DFT results

At the rSCAN level, Ge [P6/mmm] shows a V/N of 18.6 A^3/atom. As measured, Ge (Fd-3m) has a volume of 22.63 Å³/atom (diffraction).